Simulation summary

formula  symmetry  system  theory  remark  result  measured
monoclinic Al1 Ni1  C2/m  -  r2SCAN  -  lattice constant a 11.52 Å; lattice constant b 3.950 Å; lattice constant c 6.587 Å; density 5.639 g/cm³; mean distance to the nearest neighbour 2.396 Å; β of the conventional cell 122.7 °  Al1 Ni1 (Pm-3m): density 5.86 g/cm³
trigonal ordered Hg$_{0.25}$Zn$_{0.75}$S  P3m1  (0001) plane strained biaxially by +1%  r2SCAN  -  lattice constant a 3.921 Å; lattice constant c 12.80 Å; density 5.114 g/cm³; mean distance to the nearest neighbour 2.359 Å; shortest distance from S to its first shell of neighbours 2.318 Å; longest distance from S to its first shell of neighbours 2.524 Å  -
orthorhombic B1 N1  Fmm2  -  r2SCAN+rVV10  -  lattice constant a 2.504 Å; lattice constant b 6.532 Å; lattice constant c 4.329 Å; density 2.328 g/cm³; mean distance to the nearest neighbour 1.444 Å; shortest distance from B to its first shell of neighbours 1.444 Å  B1 N1 (cubic, zincblende, F-43m): density 3.48 g/cm³ (theoretical density)
monoclinic ordered BiSe$_{1.75}$S$_{0.25}$  Cm  -2.4% strain applied along the [010] axis  r2SCAN+D3(BJ)  -  lattice constant a 16.81 Å; lattice constant b 4.043 Å; lattice constant c 12.09 Å; density 7.264 g/cm³; mean distance to the nearest neighbour 2.588 Å; shortest distance from Se to its first shell of neighbours 2.351 Å  -
Y4AsSb3  Cmmm  -  r2SCAN  -  lattice constant a 8.668 Å; lattice constant b 12.24 Å; lattice constant c 4.315 Å; density 5.774 g/cm³; mean distance to the nearest neighbour 3.023 Å  -
monoclinic Ag4 Hg2 O1 S1 Sn2 Te6  Cm  -  r2SCAN  -  lattice constant a 12.33 Å; lattice constant b 8.904 Å; lattice constant c 8.906 Å; density 6.398 g/cm³; mean distance to the nearest neighbour 2.536 Å; β of the conventional cell 91.08 °  -
orthorhombic ordered SnS$_{0.75}$Te$_{0.25}$  Cmmm  at a pressure of 8 GPa  r2SCAN  -  lattice constant a 8.039 Å; lattice constant b 11.46 Å; lattice constant c 4.080 Å; density 6.174 g/cm³; mean distance to the nearest neighbour 2.812 Å; shortest distance from Te to its first shell of neighbours 2.965 Å  -
In2Al5P5As2  R3m  -  r2SCAN  -  lattice constant a 3.995 Å; lattice constant c 68.65 Å; density 3.514 g/cm³; mean distance to the nearest neighbour 2.420 Å  -
tetragonal C1 Fe1 La1 N1  P4/nmm  at a pressure of 10 GPa  r2SCAN  -  lattice constant a 3.570 Å; lattice constant c 7.296 Å; density 7.885 g/cm³; mean distance to the nearest neighbour 1.867 Å; shortest distance from Fe to its first shell of neighbours 2.031 Å; longest distance from Fe to its first shell of neighbours 2.031 Å  -
monoclinic Hf2 Ni1 Si2  C2/m  (001) plane strained biaxially by -2.4%  r2SCAN  -  lattice constant a 9.433 Å; lattice constant b 3.762 Å; lattice constant c 9.483 Å; density 10.43 g/cm³; mean distance to the nearest neighbour 2.423 Å; shortest distance from Ni to its first shell of neighbours 2.226 Å  -
tetragonal Ag1 Br1 O1 Pb1  P4/nmm  -  r2SCAN+rVV10  -  lattice constant a 3.914 Å; lattice constant c 13.80 Å; density 6.456 g/cm³; mean distance to the nearest neighbour 2.545 Å; shortest distance from O to its first shell of neighbours 2.304 Å; longest distance from O to its first shell of neighbours 2.304 Å  -
orthorhombic Ag4 Mg1 Ti1  Cmmm  -1.5% strain applied along the [100] axis  r2SCAN  -  lattice constant a 4.734 Å; lattice constant b 8.927 Å; lattice constant c 4.818 Å; density 8.214 g/cm³; mean distance to the nearest neighbour 2.783 Å; shortest distance from Ag to its first shell of neighbours 2.777 Å  -
orthorhombic Cu2 Ge1 S2 Te1  Imm2  -  r2SCAN  -  lattice constant a 3.934 Å; lattice constant b 11.46 Å; lattice constant c 5.548 Å; density 5.194 g/cm³; mean distance to the nearest neighbour 2.322 Å  -
rhombohedral As2 Cu3 K2 Rb1  R$\bar{3}$m  -  HSE06  -  lattice constant a 5.888 Å; lattice constant c 20.75 Å; density 4.031 g/cm³; mean distance to the nearest neighbour 2.792 Å  -
AgCuHgGeTe4  I-4  -  r2SCAN  -  lattice constant a 6.323 Å; lattice constant c 12.16 Å; density 6.525 g/cm³; mean distance to the nearest neighbour 2.634 Å; shortest distance from Cu to its first shell of neighbours 2.560 Å; longest distance from Cu to its first shell of neighbours 2.560 Å  -
Hf3S4Te2  P3m1  -  r2SCAN+D3(BJ)  -  lattice constant a 3.724 Å; lattice constant c 18.66 Å; density 6.812 g/cm³; mean distance to the nearest neighbour 2.611 Å  -
orthorhombic Mg2 S2 Te1 Zn1  Cmc2$_1$  -  HSE06  -  lattice constant a 12.26 Å; lattice constant b 7.167 Å; lattice constant c 6.755 Å; density 3.422 g/cm³; mean distance to the nearest neighbour 2.446 Å  -
D019 Fe$_3$Ga  -  spin-parallel state  PBEsol  -  lattice constant a 5.094 Å; lattice constant c 4.113 Å; density 8.526 g/cm³; mean distance to the nearest neighbour 2.469 Å  -
cubic Cr1 Ni7  Fm$\bar{3}$m  -  PBEsol  -  lattice constant a 6.967 Å; density 9.093 g/cm³; mean distance to the nearest neighbour 2.463 Å  -
monoclinic Hf1 Se2 Sn1 Te2  Pm  (001) plane strained biaxially by -3%  r2SCAN+D3(BJ)  -  lattice constant a 6.779 Å; lattice constant b 3.714 Å; lattice constant c 13.49 Å; density 6.945 g/cm³; mean distance to the nearest neighbour 2.736 Å; shortest distance from Se to its first shell of neighbours 2.577 Å  -
monoclinic Si8 Ta1 W3  C2/m  -  r2SCAN  -  lattice constant a 9.108 Å; lattice constant b 9.129 Å; lattice constant c 4.553 Å; density 9.680 g/cm³; mean distance to the nearest neighbour 2.617 Å; β of the conventional cell 119.8 °  -
tetragonal Bi2 Ge1 Hg1  I$\bar{4}$2d  -0.8% strain applied along the [110] axis  r2SCAN  -  lattice constant a 6.612 Å; lattice constant c 12.81 Å; density 8.197 g/cm³; mean distance to the nearest neighbour 2.800 Å; shortest distance from Ge to its first shell of neighbours 2.768 Å; longest distance from Ge to its first shell of neighbours 2.771 Å  -
triclinic C19 Cr2 Fe3 O19 Sb2  P$\bar{1}$  -1% strain applied along the [010] axis  r2SCAN+rVV10  -  lattice constant a 8.833 Å; lattice constant b 10.07 Å; lattice constant c 15.74 Å; density 2.556 g/cm³; mean distance to the nearest neighbour 1.279 Å; shortest distance from C to its first shell of neighbours 1.142 Å  C19 Cr2 Fe3 O19 Sb2 (P-1): a = 9.105, b = 10.458, c = 16.242 Å (single crystal, 293 K, single-crystal X-ray diffraction, on the paper's own axes)
gamma-TeO$_2$  -  -  HSE06  doubtful: two programs disagree under PBEsol  lattice constant a 4.487 Å  a = 4.343 Å (single crystal, 296 K, single-crystal X-ray diffraction, on the paper's own axes)